DFT results

Q: What does GW (G0W0 from HSE06) give for lead tin selenide (PbSnSe2) (P21/m)?
A: The calculated Eg is 0.9 eV.

Q: What does HSE12s give for Hf2Ti4NiSb (Pm) (+1.6% biaxial strain in the (100) plane)?
A: The calculated Eg is 0.0 eV.

Task: estimate the r2SCAN+SOC result for hexagonal close-packed nickel (+0.75% shear strain between [0001] and [1-100]).
Answer: near-Fermi-level density of states (DOS, window half-width ≈ 0.2 eV) 1.513 states/eV per atom, largest single-site spin moment (m_max) 0.718 μB and maximum on-site orbital magnetic moment (absolute value) 0.053 μB
In the lab, unstrained Ni (fcc, Fm-3m) shows an ordered moment of 0.6 μB (for Ni, 0 K, neutron diffraction).

Task: estimate the PET-MAD-S 1.6 (machine-learned potential) result for yttrium scandium gallium nitride (YSc2Ga3N6) (Cm).
Answer: V/N 11 A^3/atom

Q: What does PBEsol+DMFT give for CaLaRu4Ge4 (P4/mmm)?
A: The maximum PM-phase persistent d-shell moment is 0.077 μB, the largest instantaneous d-shell magnetic moment is 1.451 μB and the ratio of the quasiparticle effective mass to the band mass is 1.110.

Q: What does r2SCAN+SOC give for intermetallic Ta2Mo5 (I4/mmm)?
A: The V/N is 16 A^3/atom.

Task: estimate the MS2 result for manganese(II) carbodiimide (MnCN2) (R-3m).
Answer: net spin moment 0.0 Bohr magnetons per atom

Q: What does r2SCAN+rVV10 give for ordered Zr0.5Ti0.5O2 (P-421m) (+2% uniaxial strain along [001], other dimensions held)?
A: The harmonic mean of the directional hole effective masses is 2.106 m0, the strain energy is 6.525 meV per atom and the uniaxial normal stress (compression negative) is 9.324 GPa.

Task: estimate the DFT (r2SCAN) result for trihafnium tetranitride (Hf3N4) (C2/m).
Answer: V/N 13 A^3/atom
When Hf3N4 (I-43d) is measured, the volume is 10.75 Å³/atom (diffraction).

Q: What does r2SCAN+SOC give for intermetallic ScRhSn (Pnma)?
A: The formation enthalpy is -0.9 eV/atom.

Task: estimate the DFT (PBEsol) result for Ni5In3 (Cmmm).
Answer: Debye temperature from elastic constants 303.9 K

Task: estimate the DFT (r2SCAN) result for intermetallic MgRuIn (Amm2).
Answer: V/N 17 A^3/atom

Task: estimate the rVV10 result for xenon(II) fluoride (XeF2) (I4/mmm) (at 2 GPa).
Answer: wavenumber of the lowest-lying optical phonon at the Brillouin zone centre (negative if imaginary) 152.0 cm-1

Task: estimate the r2SCAN+D3(BJ) result for auric chloride (AuCl3) (P21/c) (+1% biaxial strain in the (001) plane).
Answer: V/N 26 A^3/atom
In experiments on unstrained AuCl3 (P21/c), the volume is 26.81 Å³/atom (diffraction).

Q: What does rigid-ion Morse (force field) give for distrontium stannate (Sr2SnO4) (P42/ncm) (-0.5% uniaxial strain along [001])?
A: The V/N is 15 A^3/atom.

Task: estimate the TPSS result for cubic perovskite potassium trifluoromagnesate.
Answer: calculated minimum direct band gap 7.751 eV

Q: What does DFT (PBEsol) give for As2 Cs1 Se7 V1 (C2)?
A: The near-Fermi-level density of states (DOS, window half-width ≈ 0.4 eV) is 0.287 states/eV per atom.

Task: estimate the r2SCAN+D3(BJ) result for Mo3S2Se4 (Cm).
Answer: harmonic mean of the directional hole effective masses 0.833 m0

Task: estimate the DFT (PBEsol) result for ScCr2B6 (P6/mmm) (remark: without LO-TO splitting).
Answer: maximum zone-center phonon frequency (no LO-TO splitting) 964 cm-1

Q: What does r2SCAN+SOC give for CsCl-type InLa (on the lattice of MgLa)?
A: The near-Fermi-level density of states (DOS, window half-width ≈ 0.2 eV) is 0.471 states/eV per atom and the mean Fermi speed is 4.116 10⁵ m/s.

Task: estimate the DFT (PBEsol) result for Mo1 Pb3 S6 Se2 (C2/m).
Answer: V/N 26 A^3/atom

Q: What does hybrid DFT (HSE06) give for intermetallic NbTaAl (P63/mmc)?
A: The calculated Eg is 0.0 eV.

Task: estimate the hybrid DFT (HSE06) result for barium copper zinc germanide (BaCuZnGe2) (I-4m2).
Answer: formation enthalpy -0.4 eV/atom

Task: estimate the DFT (PBEsol) result for SrAg2Si2 (I4/mmm) (-2% biaxial strain in the (001) plane).
Answer: V/N 19 A^3/atom
Experiment gives unstrained SrAg2Si2 (I4/mmm) a volume of 20.11 Å³/atom (diffraction).